Simulation summary

* MgNi2H5 (magnesium nickel hydride) in Cmmm: r2SCAN meta-GGA volume 7.0 Å³ per atom
* CsRb2LiW2O8 in P-3m1: r2SCAN meta-GGA volume 18.2 Å³ per atom
* Fe8Sb (iron antimonide) in R-3: r2SCAN meta-GGA volume 12.6 Å³ per atom
* LiNpO4 in Cmmm: r2SCAN meta-GGA volume 12.1 Å³ per atom
* K3Co2F9 (potassium cobalt fluoride) in P-3m1: r2SCAN meta-GGA volume 14.3 Å³ per atom
* Pd3Bi in P63/mmc: r2SCAN meta-GGA volume 17.3 Å³ per atom
* Ba2LaO2(AsO4) in Amm2: HSE06 hybrid DFT volume 17.4 Å³ per atom
* K-Na-Sr-Sn compound KNaSrSn in F-43m: r2SCAN meta-GGA volume 33.2 Å³ per atom
* CeRu5Al4 in C2/m, no spin: r2SCAN meta-GGA volume 14.5 Å³ per atom
* K2Cu2IrO6 (potassium copper iridium oxide) in C2/m: r2SCAN meta-GGA volume 13.8 Å³ per atom
* L21 Co2HfSi: r2SCAN meta-GGA volume 13.0 Å³ per atom
* PbSnTe2 (lead tin telluride) in R-3m: r2SCAN+rVV10 volume 33.0 Å³ per atom
* K-Sm-Zn compound K4SmZn3 in P-3m1: r2SCAN meta-GGA volume 44.4 Å³ per atom
* In6RhCl3 (indium rhodium chloride) in R-3c: r2SCAN+rVV10 volume 28.5 Å³ per atom
* Rb5IO6 in C2/m: r2SCAN meta-GGA volume 19.7 Å³ per atom
* BaSr2Cl6 (barium strontium chloride) in P-3m1: r2SCAN meta-GGA volume 30.0 Å³ per atom
* BaNbO(IO3)5 in Cc: r2SCAN+rVV10 volume 15.2 Å³ per atom [experiment: volume 15.60 Å³/atom (293 K, diffraction)]
* Ra2ScNbO6 (radium scandium niobium oxide) in Fm-3m: r2SCAN meta-GGA volume 14.5 Å³ per atom
* K2PtBr6 in I4/m: r2SCAN+rVV10 volume 29.5 Å³ per atom [experiment: K2PtBr6 (Fm-3m): volume 30.80 Å³/atom (diffraction)]
* CsMnVO4 (cesium manganese vanadium oxide) in I-4: r2SCAN+U volume 21.4 Å³ per atom
* Hf-Co-In compound Hf5CoIn3 in I4mm: r2SCAN meta-GGA volume 20.4 Å³ per atom
* SmPd5As in P4/mmm: DFT (PBE) volume 17.6 Å³ per atom
* Cs2Rb7Br9 (cesium rubidium bromide) in Amm2: r2SCAN+rVV10 volume 46.1 Å³ per atom
* LiCuSc2Se4 (lithium copper scandium selenide) in R3m: r2SCAN meta-GGA volume 20.8 Å³ per atom
* Fe3SnSb2 in Cmmm: DFT (PBEsol) volume 16.9 Å³ per atom
* Ti4MoCu in P4/mmm: r2SCAN meta-GGA volume 15.7 Å³ per atom
* KHg2AlTe4 in I-42d: DFT (PBE) volume 41.0 Å³ per atom
* NbSeBr in P-4m2: r2SCAN+rVV10 volume 23.8 Å³ per atom
* Hf-Zr-V-Al compound HfZr2VAl3 in P-6m2: r2SCAN meta-GGA volume 18.4 Å³ per atom
* Pr-Y-Fe compound PrYFe4 in F-43m: r2SCAN meta-GGA volume 17.2 Å³ per atom
* yttrium tantalate (YTaO4) in Cmc21, spin-paired calculation: r2SCAN meta-GGA volume 13.1 Å³ per atom [experiment: YTaO4 (P2/c): volume 12.22 Å³/atom (diffraction)]
* SrCrO2 in Amm2: r2SCAN+U volume 14.0 Å³ per atom